According to PBE, MoCu2Al in P4/mmm has a density of electronic states g(E) within roughly 0.2 eV on either side of the Fermi level of 0.293 states/eV per atom and a Fermi velocity averaged over the Fermi surface of 6.335 10⁵ m/s.
At the PBE level, rhombohedral lithium silver nitride Li7Ag2N3 in R-3m shows a volume of 11.8 Å3/atom.
At the PBEsol level, orthorhombic GeHf2O6 in C222 shows a cell length a of 5.994 angstrom, a lattice parameter b of 10.05 angstrom, a lattice constant c of 6.480 angstrom, a ρ_calc of 4.472 g cm⁻³ and a mean distance to the closest neighbouring atom of 1.826 angstrom.
At the PBE level, CsCu2Br3 in Cmcm shows a calculated band gap of 1.57 eV. When it is measured, the optical gap is 3.89 eV (powder, photoluminescence excitation peak at room temperature).
According to r2SCAN, tetragonal lithium manganese zirconium fluoride Li2MnZrF8 in I-4 has a net magnetic moment μ of 0.42 μB/atom.
At the rev-vdW-DF2 level, SnHg3Se3Te in Pm shows an E_f of -0.10 eV atom⁻¹.
At the PBE+D4 level, trigonal magnesium cadmium sulfide MgCdS2 in P3m1 (ε_[11-20] = +4.5%, uniaxial) shows a calculated band gap of 1.88 eV.
According to B3LYP, trigonal scandium gallium nitride ScGaN2 in P3m1 has a calculated direct band gap of 4.076 eV.
At the rSCAN level, rhombohedral CdZnSeTe in R3m (-3.6% biaxial strain parallel to (10-10), zero out-of-plane strain) shows a calculated direct band gap of 1.215 eV.
According to PET-MAD-S 1.6 (machine-learned potential), CaSn3Se2S2 in P4/mmm has an E_f of -0.89 eV atom⁻¹.
At the PBE level, MoSTe in F-43m (on the lattice of SnSTe) shows a mean distance to the closest neighbouring atom of 2.621 angstrom and an average of the 3 shortest interatomic distances from the Mo site of 2.375 angstrom.
According to WC, rhombohedral tungsten iridium oxide WIr3O8 in R-3 ((0001) biaxial strain, ε = -1.2%) has a density of electronic states g(E) within roughly 0.4 eV on either side of the Fermi level of 0.327 states/eV per atom.
According to MACE-MPA-0 (machine-learned potential), monoclinic Mg2GeSiN4 in Pc (remark: without LO-TO splitting) has an ω_max(Γ) of 839 cm⁻¹.
At the PBE level, CdHg5S6 in Pm shows an E_f of -0.24 eV atom⁻¹.
At the r2SCAN level, monoclinic SnSi5Ge6 in Pm (ε_[100] = -1.6%, uniaxial) shows a volume of 22.2 Å3/atom.
At the PBE level, Na2TaNbO6 in R3 (-0.75% biaxial strain in the (0001) plane) shows an ε⊥ (normal to the (0001) plane) of 0.432 %.